{"formula": "barium zinc fluoride (BaZnF4)", "sg": "Cmc2_1", "xc": "rev-vdW-DF2", "isotropic shear modulus [GPa]": 24.7, "isotropic Young's modulus [GPa]": 65.0, "isotropic Poisson's ratio": 0.313, "elastic constant C11 [GPa]": 130, "elastic constant C12 [GPa]": 44.0, "elastic constant C13 [GPa]": 62.9}
{"formula": "Cu3Au-type Rh3Hf", "xc": "BLYP", "formation energy [eV/atom]": -0.7}
{"formula": "K4Nb2S11", "sg": "Pca21", "experimental value": "a = 13.107, b = 7.471, c = 17.966 Å (293 K, diffraction, on the paper's own axes)", "xc": "BEEF-vdW", "lattice constant a [Å]": 13.562, "lattice constant b [Å]": 7.582, "lattice constant c [Å]": 18.501}
{"formula": "calcite-type iron(III) borate", "sg": "R-3c", "xc": "HSEsol", "remark": "without LO-TO splitting", "highest zone-center phonon frequency [cm-1]": 1261}
{"formula": "paraelectric caesium dihydrogen phosphate", "experimental value": "volume 14.67 Å³/atom (diffraction)", "xc": "B3LYP", "volume [Å³/atom]": 16}
{"formula": "chalcopyrite copper iron disulfide", "experimental value": "volume 18.22 Å³/atom (diffraction)", "xc": "HSE06+D3", "remark": "D3 may have made this false", "volume [Å³/atom]": 18}
{"formula": "face-centered cubic elemental rhodium", "experimental value": "a = 3.796 Å (fcc, 293 K)", "xc": "HSE06", "lattice constant a [Å]": 3.778}
{"formula": "spinel iron(II) orthogermanate", "experimental value": "a = 8.411 Å (spinel)", "xc": "optB88-vdW", "lattice constant a [Å]": 8.425}
{"formula": "wurtzite zinc monosulfide", "sg": "P6_3mc", "experimental value": "shear modulus 33.3 GPa (single crystal), Young's modulus 87.3 GPa (single crystal), Poisson's ratio 0.31 (single crystal), C11 122 GPa (single crystal, ultrasonic), C12 59 GPa (single crystal, ultrasonic), C13 50.9 GPa", "xc": "r2SCAN", "isotropic shear modulus [GPa]": 35.3, "isotropic Young's modulus [GPa]": 92.0, "isotropic Poisson's ratio": 0.304, "elastic constant C11 [GPa]": 128, "elastic constant C12 [GPa]": 58.8, "elastic constant C13 [GPa]": 44.8}
{"formula": "cubic caesium lead chloride", "sg": "Pm-3m", "experimental value": "a = 5.605 Å (diffraction)", "xc": "HSE06", "lattice constant a [Å]": 5.696}
{"formula": "AuCu3-type Pd3Y", "experimental value": "formation enthalpy -316 kJ/mol, or -0.819 eV per atom (give or take 0.067, by direct synthesis calorimetry)", "xc": "rVV10", "formation energy [eV/atom]": -0.9}
{"formula": "titanium trisulphide (TiS3)", "sg": "P2_1/m", "xc": "HSE06+D3", "highest phonon at Γ with LO-TO splitting [cm⁻¹]": 589}